2D layered Cs3Sb2I9, biaxially strained by +2.4% in the (0001) plane
functional: SevenNet-l3i5 (machine-learned potential)
cell volume per atom: 52.2 Å3/atom
experimental value: unstrained Cs3Sb2I9 (P-3m1): volume = 46.04 Å³/atom (diffraction)

InGaPSb (space group R3m)
functional: DFT-PBEsol
DOS within ~0.2 eV of EF: 0.144 states/eV per atom

FeCo (space group #65), under 4 GPa pressure
functional: DFT-PBE
magnetic moment per atom: 2.18 μ_B/atom
experimental value: FeCo (Pm-3m) at ambient pressure: saturation moment per atom = 2.42 μB (ordered alloy)

ScInCd3O6 (space group #160)
functional: DFT-PBE
average electron effective mass: 0.17 m_0

Mo6WNb (space group #47), uniaxial [100] strain of +1.2%
functional: DFT-PBE
cell volume per atom: 16.2 Å3/atom

Sn2Ni3Sb2 (space group #12)
functional: PET-OMat-S (machine-learned potential)
lowest Γ-point phonon frequency excluding acoustic modes (imaginary reported as negative): 84.80 cm⁻¹

Al3GaPSbAs2 (space group #38), biaxially strained by +1.2% in the (001) plane
functional: DFT-PBE
cell length a: 4.148 Å
b: 8.310 Å
unit-cell edge length c: 11.45 Å
theoretical density: 3.815 g/cm3
average nearest-neighbour interatomic distance: 2.475 Å
d_min(Al–first shell): 2.430 Å

AlSc3N4 (space group #65)
functional: PW91
remark: doubtful
average electron effective mass: 0.23 m_0

Pd3Co5 (space group #12), uniaxial [010] strain of -4.5%
functional: WC
magnetic moment per atom: 1.22 μ_B/atom

AlInCdTe4, two-dimensional (2D) nanosheet
functional: HSE06@PBE
VBM depth below vacuum: 4.89 eV

ScYTi2O6 (space group #156), under 3 GPa pressure
functional: SevenNet-0 (machine-learned potential)
cell volume per atom: 11.2 Å3/atom

4H-SiC (space group P63mc), -1.2% biaxial strain in the (0001) plane
functional: DFT-PBE
average electron effective mass: 0.35 m_0
experimental value: unstrained SiC (4H, P63mc): electron mass = 0.4 m_e (per valley with 3 valleys, used for Richardson constant on (0001))

LiAgS (space group #63)
functional: DFT (LDA)
cell length a: 4.507 Å
b: 6.407 Å
theoretical density: 4.751 g/cm3
average nearest-neighbour interatomic distance: 2.369 Å
d_min(Li–first shell): 2.392 Å
first-shell Li bond distance (max.): 2.402 Å

Ti2SrBaO6 (space group #107), uniaxial [100] strain of +2%
functional: PET-OMAD-S+D3(BJ) (machine-learned potential)
remark: doubtful
ΔE vs. the undeformed cell: 4.061 meV per atom
axial stress under uniaxial loading (tensile positive): 5.522 GPa

Si2N2O (space group #36), -4.5% biaxial strain in (001), no Poisson relaxation
functional: HSE06@PBE
calculated bandgap: 7.07 eV

Zn3Cd2SeTe4 (space group #160), uniaxial [1-100] strain of -2.4%, laterally clamped
functional: DFT-PBEsol
average nearest-neighbour interatomic distance: 2.612 Å
d_min(Zn–first shell): 2.606 Å
first-shell Zn bond distance (max.): 2.629 Å